Simulation summary

r²SCAN run on Sr5Nb4O15 in P321 finished: volume = 13.3 Å³ per atom [lab value: Sr5Nb4O15 (P-3c1): volume = 13.30 Å³/atom (293 K, diffraction)]
r²SCAN run on Ba2Os3IrB3C in Pmm2 finished: volume = 17.9 Å³ per atom